compound  space group  system  functional  result  lab value
orthorhombic YScAu  #62  -  r²SCAN  atomic volume 23.8 Å^3/atom  -
scheelite LuVO$_{4}$  -  -  GGA-PBEsol  atomic volume 11.2 Å^3/atom  LuVO4 (I41/amd): volume = 12.80 Å³/atom (298 K, diffraction)
hexagonal KNbO$_{3}$  #194  -  r²SCAN  E$_{f}$ -2.72 eV atom⁻¹  KNbO3 (orthorhombic perovskite, Amm2): formation enthalpy = -1336 kJ/mol (powder, 298 K, oxide melt solution calorimetry with thermochemical cycle)
CaMgIn2  Fm-3m  -  HSE  net magnetic moment μ 0.00 μB/atom  -
tetragonal LaPd$_{2}$Si$_{2}$  #139  -  r²SCAN  ρ$_{ph}$(300 K) along the best-conducting direction (r2SCAN) 10.90 uOhm cm; maximum-to-minimum directional resistivity ratio from the r²SCAN functional 2.39; Ziman resistivity ρ$_{e}$-ph at T = 77 K (r²SCAN) 3.07 uOhm cm; temperature coefficient of the phonon-limited resistivity at room temperature in r2SCAN 0.36 % per K; r2SCAN Drude scattering time τ at room temperature 10.1 fs; r2SCAN plasma frequency 5.21 eV  -
tetragonal RbAgPb$_{3}$  #107  -  isotropic Eliashberg theory in PBEsol  isotropic Eliashberg T$_{c}$ 1.0 K  -
monoclinic Cu2GeS3  Cc  no spin  HSE  calculated E$_{g}$ (direct) 1.06 eV; ρ$_{calc}$ 4.39 g/cc  Cu2GeS3 (Cc): band gap = 1.59 eV (exciton photoluminescence), density = 4.36 g/cm³
cubic TlPaO$_{3}$  #221  -  r²SCAN  E$_{f}$ -2.95 eV atom⁻¹  -
monoclinic BiAuO$_{2}$  #11  gap: HSE06, wavelength: 589, thickness: 500  an independent-particle absorption spectrum (r2SCAN, shifted to HSE06's gap)  calculated absorption onset offset E$_{onset}$ − E$_{g}$ 0.66 eV; difference in optical absorption threshold between polarizations 0.54 eV; absorption coefficient at 589 nm 0.00 per μm; photovoltaic efficiency limit for an absorber thickness of 500 nm 8.6 %  -
tetragonal KRh$_{2}$Sb$_{2}$  #139  -  r2SCAN+rVV10  atomic volume 24.6 Å^3/atom  -
yellow TlI  -  -  r²SCAN  static dielectric constant ε$_{0}$ 22.3  static permittivity = 20.7 (orthorhombic, 293 K, at 10 kHz)
BiSCl  Pnma  -  r²SCAN  ρ$_{calc}$ 5.65 g/cc; energy relative to competing phases -35 meV atom⁻¹; cohesive energy (E$_{coh}$) 2.94 eV atom⁻¹  density = 6.04 g/cm³ (298 K, X-ray)
ilmenite NaSbO$_{3}$  #148  -  r²SCAN  ρ$_{calc}$ 4.94 g/cc; energy relative to competing phases -86 meV atom⁻¹; cohesive energy (E$_{coh}$) 4.22 eV atom⁻¹  density = 4.95 g/cm³ (brizziite, calculated from X-ray cell)
TiOF2  Cc  -  r2SCAN+rVV10  ρ$_{calc}$ 3.43 g/cc; energy relative to competing phases -32 meV atom⁻¹; cohesive energy (E$_{coh}$) 5.95 eV atom⁻¹  TiOF2 (cubic, Pm-3m): density = 3.09 g/cm³ (X-ray diffraction)
orthorhombic Y$_{2}$(CO$_{3}$)$_{2}$(SO$_{4}$)  #43  -  r²SCAN  net magnetic moment μ 0.00 μB/atom  -
rhombohedral Rb$_{2}$KMoO$_{3}$F$_{3}$  #146  wavelength: 1064  at 1064 nm, r2SCAN carried to HSE06's gap by Miller's rule  effective NLO coefficient at 1064 nm for optimised phase-matching angles 0.32 pm/V; nonlinear optical figure of merit d²/n³ for phase matching at 1064 nm 0.028 pm²/V²; powder SHG coefficient at 1064 nm 0.86 pm/V; largest nonlinear optical coefficient d at 1064 nm with all waves polarised in the same direction 1.49 pm/V  -
LuTe  P63/mmc  -  r2SCAN+rVV10  net magnetic moment μ 0.00 μB/atom  -
monoclinic Rb$_{2}$Zn$_{2}$TeS$_{4}$  #12  -  r2SCAN+rVV10  calculated energy band gap 2.02 eV  -
BaPd2Ge2  I4/mmm  wavelength: 633, thickness: 10  PBE, for the best-conducting or the mean polarisation  lowest plasmon energy for the most conductive or the average polarisation 11.44 eV  -
monoclinic ordered InI$_{0.75}$Cl$_{0.25}$  #6  -  r2SCAN+rVV10  ρ$_{calc}$ 5.30 g/cc; cohesive energy (E$_{coh}$) 2.66 eV atom⁻¹  -
rhombohedral CsIClF  #160  -  HSE  calculated E$_{g}$ (direct) 3.93 eV  -
NaBaBi  P-62m  -  r2SCAN+rVV10  E$_{f}$ -0.97 eV atom⁻¹  -
hexagonal Ti$_{2}$GaN  #194  -  r²SCAN  atomic volume 13.0 Å^3/atom  -
tetragonal YbMg$_{4}$S$_{5}$  #87  -  r²SCAN  atomic volume 18.7 Å^3/atom  -